Ga2AlSb3 (P3m1, no. 156); hybrid DFT (HSE06); lowest zone-center optical phonon frequency (negative if imaginary) 30.96 cm^-1
SrSnS2 (Cm, no. 8), on the lattice of SrSnSe2; HSEsol; calculated E_g^dir 1.319 eV
K2TlGaSe6 (Cm, no. 8); DFT (r2SCAN) (remark: without LO-TO splitting); highest phonon wavenumber at q = 0 (without LO–TO splitting) 215 cm^-1
CrB-type NbB; PBEsol+DMFT; largest long-lived d-shell local moment in the paramagnetic state 0.056 μB; largest unscreened (instantaneous) d-shell local moment 1.683 μB; quasiparticle mass enhancement 1.068
CsInBr3 (Imm2, no. 44); DFT-PBEsol; enthalpy of formation -1.34 eV per atom
ZrAs (P63mc, no. 186); hybrid DFT (HSE06) (remark: doubtful: it includes the strain energy of another functional's geometry); enthalpy of formation -0.48 eV per atom
ordered ZnS0.25Se0.25Te0.5 (P3m1, no. 156); DFT-PBEsol; CBM effective mass 0.10 mₑ
Ta6AgAu3 (Amm2, no. 38); DFT (r2SCAN); mean density of states in a window of roughly ±0.2 eV centred on E_F 0.576 states/eV per atom
Mg2PN3 (Cmc21); MACE-MPA-0 (machine-learned potential); atomic volume 11.0 Å3/atom [lab value: volume 10.87 Å³/atom (diffraction)]
CoSn2I6 (C2/m), on the lattice of CoPb2I6; SCAN+rVV10; net magnetic moment μ 0.33 μ_B/atom
CuTe2 (Pnnm, no. 58); hybrid DFT (HSE06); atomic volume 25.1 Å3/atom
Zr4Nb4SnGe3 (Amm2); DFT-PBEsol; atomic volume 18.8 Å3/atom